{"formula": "B4PAsSb2", "sg": "R3m", "case": "+1% uniaxial strain along [11-20], other dimensions held", "xc": "HSE06", "calculated lowest direct bandgap [eV]": 1.902, "E_strain [meV per atom]": 1.347, "axial stress under uniaxial loading (tensile positive) [GPa]": 2.792}
{"formula": "MgTiRhIn", "sg": "F-43m", "xc": "PBEsol", "calculated lowest direct bandgap [eV]": 1.169}
{"formula": "Sr3Sc2O5S", "sg": "P4/mmm", "case": "biaxial ε∥ = +1.5%, (001) plane", "xc": "AM05", "calculated lowest direct bandgap [eV]": 3.379}
{"formula": "BiTeF", "sg": "P63mc", "case": "+1% biaxial strain in the (0001) plane", "xc": "HSE06", "calculated lowest direct bandgap [eV]": 2.029, "E_strain [meV per atom]": 1.420, "average in-plane stress (σxx + σyy)/2 (tensile > 0) [GPa]": 0.769}
{"formula": "GeSb4Se7", "sg": "P-3m1", "case": "shear strain of +4.5% between the [1-100] and [0001] directions", "xc": "HSE06", "calculated lowest direct bandgap [eV]": 0.356}
{"formula": "ordered BaS0.25Se0.75", "sg": "P4/mmm", "xc": "PBEsol", "calculated lowest direct bandgap [eV]": 1.823}
{"formula": "SrAgO2", "sg": "C2/m", "case": "ε = +2.4% along [001], all other strain components zero", "xc": "SOGGA11-X", "calculated lowest direct bandgap [eV]": 3.427}
{"formula": "HgPSeS2", "sg": "C2/m", "case": "same cell size and shape as ZnPSeS2", "xc": "HSE06+D3", "calculated lowest direct bandgap [eV]": 2.183}
{"formula": "ZnAl2SeTe3", "sg": "P1", "xc": "PBEsol", "calculated lowest direct bandgap [eV]": 1.641}
{"formula": "MgZn2F6", "sg": "P-31m", "xc": "PBEsol+D3(BJ)", "calculated lowest direct bandgap [eV]": 4.731}
{"formula": "Sc3CuO6", "sg": "P-1", "case": "+3% biaxial strain in the (010) plane, other dimensions held", "xc": "mTASK", "calculated lowest direct bandgap [eV]": 1.320}
{"formula": "Cd3Hg2Zn2S7", "sg": "R3m", "xc": "HSE06", "calculated lowest direct bandgap [eV]": 1.434}
{"formula": "ZnO", "sg": "F-43m", "case": "-1.6% uniaxial strain along [110]", "experimental value": "unstrained ZnO (zinc blende, F-43m): band gap 3.27 eV", "xc": "DD-RSH-CAM", "calculated lowest direct bandgap [eV]": 3.739}
{"formula": "MgPb2S3", "sg": "Immm", "xc": "B1WC", "calculated lowest direct bandgap [eV]": 1.969}
{"formula": "ordered PbZnS1.5Se0.5", "sg": "P3m1", "xc": "PBEsol", "calculated lowest direct bandgap [eV]": 1.389}
{"formula": "ordered Cd0.5Hg0.5S", "sg": "Pmc2_1", "xc": "GW (G₀W₀@PBEsol)", "calculated lowest direct bandgap [eV]": 0.783}
{"formula": "monoclinic Cu2GeS3", "sg": "Cc", "case": "ε = +1.6% along [001], all other strain components zero", "experimental value": "unstrained Cu2GeS3 (Cc): band gap 1.59 eV (exciton photoluminescence)", "xc": "r²SCAN", "calculated lowest direct bandgap [eV]": 0.371}
{"formula": "PbGa2Te4", "sg": "Cccm", "xc": "MS0", "calculated lowest direct bandgap [eV]": 0.974}
{"formula": "γ-InSe", "case": "shear strain of +4.5% between the [1-100] and [0001] directions", "experimental value": "unstrained InSe (rhombohedral, R3m): smallest direct gap 1.35 eV", "xc": "HSE06+D3", "calculated lowest direct bandgap [eV]": 1.192, "E_strain [meV per atom]": 1.228, "tangential stress [GPa]": 0.311}
{"formula": "BaSrCa2P2O", "sg": "I4mm", "case": "-0.5% uniaxial strain along [001]", "xc": "HISS", "calculated lowest direct bandgap [eV]": 1.762, "E_strain [meV per atom]": 0.173, "axial stress under uniaxial loading (tensile positive) [GPa]": -0.458}
{"formula": "ordered Mg0.5Zn0.5Se", "sg": "Pmn2_1", "xc": "RS-DDH", "calculated lowest direct bandgap [eV]": 3.246}
{"formula": "ordered YInSe2.5S0.5", "sg": "Cm", "case": "ε = -4.5% along [001], all other strain components zero", "xc": "LDA", "calculated lowest direct bandgap [eV]": 0.489}
{"formula": "stannite Cu2CdSnS4", "sg": "I-42m", "case": "at 6 GPa", "experimental value": "Cu2CdSnS4 (tetragonal, I-42m) at ambient pressure: band gap 1.4 eV", "xc": "HSE06", "calculated lowest direct bandgap [eV]": 1.317}
{"formula": "2H-WSe2", "sg": "P63/mmc", "case": "+1.5% shear strain between [11-20] and [0001]", "experimental value": "WSe2 (P63/mmc): smallest direct gap 1.69 eV (as the energy of the A exciton, extrapolated to 0 K, by reflectance contrast spectroscopy, on a flake 20 nm thick)", "xc": "LDA (VWN)", "calculated lowest direct bandgap [eV]": 1.482}
{"formula": "La2Zn2AsSbO2", "sg": "P4mm", "case": "biaxial ε∥ = +0.8%, (001) plane", "xc": "HSE06", "calculated lowest direct bandgap [eV]": 0.845, "E_strain [meV per atom]": 1.258, "average in-plane stress (σxx + σyy)/2 (tensile > 0) [GPa]": 1.221}
{"formula": "ZnGeN2", "sg": "R-3m", "case": "on the lattice of ZnSiN2", "experimental value": "unstrained ZnGeN2 (Pna21): band gap 3.4 eV (direct)", "xc": "mBEEF", "calculated lowest direct bandgap [eV]": 2.067}
{"formula": "BaSb2Al2O7", "sg": "R32", "xc": "TPSSh", "calculated lowest direct bandgap [eV]": 4.420}
{"formula": "Li2Na2HfTe4", "sg": "C222", "xc": "GW (G₀W₀@r²SCAN)", "calculated lowest direct bandgap [eV]": 4.828}
{"formula": "Mg2PbO4", "sg": "Fd-3m", "xc": "HSE06", "calculated lowest direct bandgap [eV]": 2.256, "mh* (harmonic average over directions) [m_e]": 0.664, "Voigt–Reuss–Hill shear modulus [GPa]": 59.68, "VRH Young's modulus [GPa]": 157.3, "single-crystal elastic constant C11 [GPa]": 183.8, "single-crystal elastic constant C12 [GPa]": 123.9}
{"formula": "Ti2GeO6", "sg": "P-31m", "case": "same cell size and shape as Ti2SnO6", "xc": "PBEsol", "calculated lowest direct bandgap [eV]": 1.690}
{"formula": "Ga4Al3PAs6", "sg": "R3m", "case": "-3% uniaxial strain along [0001]", "xc": "HSE06", "calculated lowest direct bandgap [eV]": 1.587, "E_strain [meV per atom]": 9.205, "axial stress under uniaxial loading (tensile positive) [GPa]": -4.343}
{"formula": "ordered In0.8Ga0.2P0.6As0.4", "sg": "R3m", "case": "under uniaxial strain of +1.5% in the [11-20] direction", "xc": "HSE06", "calculated lowest direct bandgap [eV]": 0.629}